Os2O3F7 (P21/c): theory against experiment

Volume. Measurements give 13.55 Å³/atom (133 K, diffraction). Calculations give 12.95 Å³/atom with r2SCAN+rVV10.